[PET-MAD-S 1.6 (machine-learned potential)] MoCuAl2 (P4/mmm), biaxially strained by +1.2% in the (100) plane: volume = 14.0 Å³ per atom
[HSEsol] Na3TaSe4 (I-42m): volume = 31.7 Å³ per atom
[evGW0@r²SCAN] NaBaLaBr6 (P3): computed smallest direct gap = 6.698 eV
[PET-OMat-S (machine-learned potential)] AgInSn (C2/m) (remark: doubtful: it relaxed to a cell whose proportions differ from the given one's by over 8%): volume = 25.7 Å³ per atom
[r²SCAN-L] MoCoPt6 (P4/mmm) (remark: not the ground state; doubtful: it includes the strain energy of another functional's geometry): formation energy = -0.11 eV per atom
[HSE06] Sn4SeS3 (Cm), Cm order with 40% unlike pairs: computed band gap = 0.65 eV [expt.: SnS0.75Se0.25 (alloy, orthorhombic, Pnma): smallest direct gap = 1.2 eV (film, UV-Vis transmission)]
[PBEsol] Hf3WN6 (Cmc21): mean electron effective mass = 0.78 electron masses
[BLYP] ZnMoN2 (P6_3mc): formation energy = -0.54 eV per atom